Computed values

AsGaInSb (R3m, rhombohedral) was studied in SCAN, where its electronic density of states near the Fermi level (within about 0.2 eV) equals 0.088 states/eV per atom.
Within GW (G0W0 from PBE), AlO₃Y (P3m1, trigonal) (P = 4 GPa) is found to have a theoretical electronic band gap of 4.69 eV.
As measured, HgTe (F-43m) has a Debye temperature of 148 K (zincblende, calorimetric, low-temperature limit). Within Stillinger-Weber (force field), HgTe (F-43m) is found to have a ΘD (elastic) of 138.3 K.
Within DFT-PBE, RuPdNi2Ge4 (Pm) is found to have an electronic density of states near the Fermi level (within about 0.2 eV) of 0.348 states/eV per atom.
As measured, NTi (Fm-3m) has a volume of 9.49 Å³/atom (diffraction). NTi (P6₃/mmc, hexagonal) was studied in PET-OMat-S (machine-learned potential), where its atomic volume equals 11.3 Å^3/atom.
BiO₃Ru (R3c, rhombohedral) (uniaxially strained by +1.5% along [0001]) was studied in DFT-PBE, where its atomic volume equals 12.5 Å^3/atom.
Within HSE06@PBE, rhombohedral AlBiO₃ (P = 2.5 GPa) is found to have a theoretical electronic band gap of 4.02 eV.
Within WC, Fe5CoB6 (Amm2) (+2.4% biaxial strain in the (100) plane) is found to have a total magnetic moment per atom of 0.65 μ_B/atom.
Within GFN1-xTB (tight binding), karrooite (MgO₅Ti₂) (ε_biax = +1% in the (100) plane) (remark: doubtful) is found to have a CBM effective mass of 2.25 m_e.
HgCd7S6Te2 (P3m1) (+1% biaxial strain in the (0001) plane) was studied in DFT-PBEsol, where its a equals 4.280 Å, its lattice constant c equals 27.59 Å, its density equals 5.444 g/cc, its ⟨dNN⟩ equals 2.566 Å, its shortest Cd–X distance (X in the first shell) equals 2.511 Å and its d_max from Cd to its first coordination shell equals 2.827 Å.
Al₂In₂N₅Sc (R3m, rhombohedral) was studied in DFT (LDA), where its atomic volume equals 12.9 Å^3/atom.
Measurements on TeZn (zincblende, F-43m) find a hole mass of 0.65 m_e. Within PBE+D3(BJ), TeZn (P6₃mc, hexagonal) is found to have a harmonic mean of the directional hole effective masses of 0.218 m_e.
Within DFT-PBE, MgZn2O3 (P-3m1) (at 12 GPa) is found to have a relative change in volume ΔV/V0 of -6.265 %.
Within DFT-r2SCAN, CdMgTe₂ (P4/mmm, tetragonal) (uniaxially strained by -0.5% along [001]) is found to have an atomic volume of 27.3 Å^3/atom.
CuFe₅Pt₂ (Cmmm, orthorhombic) was studied in MACE-MPA-0 (machine-learned potential), where its B0 equals 172 GPa.
Within PBE+U, Cs4Co2O5 (C2/c) is found to have an atomic volume of 23.1 Å^3/atom.
Within PET-MAD-S 1.6 (machine-learned potential), Bi₃La₄Sb (Pm3̄m, cubic) is found to have a B0 of 40 GPa.
Mo₃NbSe₈ (Imm2, orthorhombic) was studied in PBE+D3(BJ) (remark: doubtful), where its electronic density of states near the Fermi level (within about 0.4 eV) equals 0.279 states/eV per atom.
GaScN2 (P3m1) was studied in GW (G0W0 from PBE), where its theoretical smallest direct gap equals 3.204 eV.
Al₄CN₃Zr₈ (P3̄m1, trigonal) was studied in DFT-PBEsol, where its heat of formation equals -1.10 eV/atom.
Within DFT-PBE, HfO₄Zr (P4̄m2, tetragonal) (ε_biax = +2% in the (001) plane) is found to have a strain component in the direction normal to (001) of -0.725 %.
Cd₇SSe₂Te₄ (Cm, monoclinic) (ε_biax = +0.8% in the (001) plane) was studied in DFT-PBE, where its a equals 32.64 Å, its b lattice parameter equals 4.564 Å, its lattice constant c equals 6.307 Å, its density equals 5.360 g/cc, its ⟨dNN⟩ equals 2.711 Å and its shortest S–X distance (X in the first shell) equals 2.583 Å.
Experiment gives Ga2O3 (β, C2/m) a smallest direct gap of 4.9 eV (ARPES). Within DFT-r2SCAN, Ga2O3 (Ia-3) is found to have a theoretical smallest direct gap of 2.909 eV.
Si₄Sn (Cm, monoclinic) (ε_biax = +2.4% in the (001) plane) was studied in MACE-MPA-0 (machine-learned potential), where its strain energy equals 11.62 meV atom⁻¹ and its mean biaxial stress (tension positive) equals 3.272 GPa.